[DFT-r2SCAN] HoCoSn in Pnma: Fermi velocity = 1.90 10⁵ m/s
[G0W0@r2SCAN, with spin-orbit coupling where it matters, averaged at 300 K, over all directions] Sr3SnSe2S2 in Cm, start: r²SCAN, carriers: holes: ⟨m_h*⟩ (G₀W₀) = 0.20 m0
[DFT-r2SCAN] magnesium germanium arsenide in Pna2_1, no. 33, (010)-oriented surface: VBM depth below vacuum = 5.3 eV
[r2SCAN+rVV10] Cs2In2TeS3 in C2/c: shear modulus = 10 GPa, elastic modulus = 28 GPa
[DFT-r2SCAN] pyrite iron(II) disulfide in Pa-3, no. 205: mean atomic volume = 13 Å3/atom; vs observed: volume 13.24 Å³/atom (diffraction)
[DFT-r2SCAN] ordered BeTe0.5Se0.5 in P-4m2, no. 115, temperature: 300: κ_L along the highest-κ direction at 300 K (r2SCAN, BTE) = 48.32 W/m·K, direction-averaged phonon thermal conductivity of the isotopically pure crystal at 300 K from the Boltzmann transport equation with r2SCAN = 64.02 W/m·K, proportion of heat-carrying phonon scattering due to four-phonon interactions in an r2SCAN BTE calculation at 300 K = 6.0 %, thermal-conductivity-weighted median phonon mean free path at 300 K from r2SCAN BTE calculations = 117.3 nm, aa component of the lattice thermal conductivity tensor at 300 K (BTE with r2SCAN force constants) = 48.32 W/m·K, κ_L along b at 300 K (r2SCAN, phonon BTE) = 48.32 W/m·K
[r2SCAN+rVV10 with the gap of HSE06, with independent particles] Sn3TeS5 in I2_12_12_1, no. 24: film extinction coefficient at 193 nm = 1.71, index of refraction of the film at 193 nm = 1.99
[DFT-r2SCAN] GaPON2 in Cm, no. 8: computed band-gap energy = 3.9 eV